Simulation summary

MnHfF6 (space group #31) by r²SCAN+U => calculated density 6.48 g cm⁻³, energy relative to competing phases 3 meV atom⁻¹; vs measured: MnHfF6 (Fm-3m): density 4.25 g/cm³ (X-ray density, X-ray powder diffraction)
RuSi4P4 (space group #9) by r2SCAN meta-GGA => cell volume per atom 17 Å3/atom
Bi2Ti4O11 (space group C2/m) by r2SCAN meta-GGA => average voltage vs. Li down to 1.5 V 2.43 V, Li storage capacity down to 1.5 V 222 mAh/g, ΔV/V (Li half-cell, discharged to 1.5 V) 29 %
KAlTe2 (space group #15) by r2SCAN meta-GGA => theoretical Eg^dir 2.69 eV
LiEuBrCl2 (space group #62) by r2SCAN meta-GGA => calculated density 4.28 g cm⁻³, energy relative to competing phases 32 meV atom⁻¹, cohesive energy of the solid 3.87 eV per atom
W2Fe3Ni (space group #194) by DFT (PBE) => theoretical VBM–CBM gap 0.0 eV
KYbMg2O4 (space group #123) by DFT (PBEsol) => f-electron excitation energy to the unoccupied bands in the Hubbard-I approximation 6.7 eV
LiThNSe (space group #129) by an optimally tuned hybrid (PBE-based) => tuned short-range Hartree–Fock exchange fraction 16.1 %, second central moment of the Wannier function used in the tuning procedure 2.36 Å²
LuOBr (space group #166) by r2SCAN meta-GGA => cell volume per atom 21 Å3/atom; vs measured: LuOBr (P4/nmm): volume 19.73 Å³/atom (293 K, diffraction)
CsCoTaTe4 (space group #82) by r2SCAN meta-GGA => ΔHf -0.5 eV per atom
MoMnOsGa (space group #119) by r2SCAN meta-GGA => maximum local magnetic moment 3.54 Bohr magnetons, μ0M 0.00 T, absolute value of the spin polarization at EF 0.0 %, energy by which FM order is favored over the best competing order -97 meV per magnetic atom
cubic perovskite BaFeO3 by r²SCAN+U => maximum local magnetic moment 3.60 Bohr magnetons, μ0M 0.75 T, absolute value of the spin polarization at EF 63 %; vs measured: saturation moment per atom 0.7 μB (cubic perovskite, powder, in a saturating field, magnetisation)
KGa3 (space group #119) by r2SCAN meta-GGA => calculated density 4.33 g cm⁻³, energy relative to competing phases -29 meV atom⁻¹, cohesive energy of the solid 2.57 eV per atom
Na3Ni2AlO6 (space group #12) by r²SCAN+U => cell volume per atom 10 Å3/atom
Cs2FeO(AsO4) (space group #20) by r²SCAN+U => cell volume per atom 23 Å3/atom
Th2ZrS6 (space group #189) by r2SCAN meta-GGA => theoretical VBM–CBM gap 0.3 eV
KNaV2O6 (space group C2/c) by r2SCAN meta-GGA => net magnetic moment μ 0.0 μ_B/atom
TmNi2Be3 (space group #191) by DFT (PBE) => calculated density 7.20 g cm⁻³, energy relative to competing phases 8 meV atom⁻¹, total DOS at the Fermi energy 0.46 per eV per atom
Hf(AsO4)Cl (space group #129) by DD-r²SCANH with spin-orbit coupling => offset of the lowest direct gap above the band gap computed with DD-r²SCANH 0.00 eV
CaHfF6 (space group #163) by r2SCAN meta-GGA => calculated density 4.08 g cm⁻³
Fe3CrO6 (space group #148), transition: Curie by r²SCAN+U fit to orders, Monte Carlo => TC from Jij fitted to energies of spin configurations 648 K
spinel MgIn2S4 by TASK => theoretical energy difference ΔEg between the smallest direct and fundamental band gaps in TASK 0.00 eV
Li2MgSnSe4 (space group #82) by HSE06 hybrid DFT => theoretical Eg^dir 2.81 eV; vs measured: Li2MgSnSe4 (orthorhombic diamond-like, Pmn21): band gap 2.62 eV (powder, 300 K, UV-vis-NIR diffuse reflectance)
Pb2LaF7 (space group Imm2) by HSE06 hybrid DFT => theoretical VBM–CBM gap 6.1 eV
TlLuF4 (space group #166) by DFT (PBE) => net magnetic moment μ 0.0 μ_B/atom
Cs2NiF5 (space group #123) by r2SCAN meta-GGA => calculated density 4.18 g cm⁻³, energy relative to competing phases -24 meV atom⁻¹, cohesive energy of the solid 3.91 eV per atom
Rb2AgInCl6 double perovskite by HSEsol => theoretical VBM–CBM gap 2.3 eV
Sc2ZrFe (space group #63) by DFT-LDA => theoretical VBM–CBM gap 0.0 eV
K4Na2Al2H11 (space group P4mm) by HSE06 hybrid DFT => theoretical VBM–CBM gap 1.1 eV
AgNi2F6 (space group #14) by a study of an altermagnet's splitting in HSE06 (with r²SCAN+U's k-mesh correction) => mean altermagnetic spin-splitting energy calculated with the HSE06 hybrid functional 0.030 eV
CsYMgF6 (space group #74) by r2SCAN meta-GGA => ΔHf -3.9 eV per atom
CsSrBi (space group #189) by HSE06 hybrid DFT => theoretical VBM–CBM gap 0.1 eV